First-principles data

Compound & Symmetry & Case & Theory & Remark & Result & experiment \\
\hline
MgHfOs2C4 & P4mm & - & rSCAN & doubtful: it includes the strain energy of another functional's geometry & heat of formation 0.33 eV/atom & - \\
rocksalt lanthanum arsenide & Fm-3m & +1.5% [110] uniaxial strain, lateral dimensions fixed & MACE-MPA-0 (machine-learned potential) & without LO-TO splitting & maximum zone-center phonon frequency (no LO-TO splitting) 121 cm-1 & - \\
monoclinic K$_2$MgFeF$_6$ & C2/m & - & PET-OMat-S+D3(BJ) (machine-learned potential) & - & lowest optical phonon frequency at Γ (imaginary shown as negative) 97.77 cm-1 & - \\
rutile SnO2 & P42/mnm & +0.75% shear strain between [100] and [001] & PBE+SOC & without LO-TO splitting & maximum zone-center phonon frequency (no LO-TO splitting) 706 cm-1 & unstrained SnO2 (P42/mnm): highest zone-centre phonon 781 cm⁻¹ (Raman) \\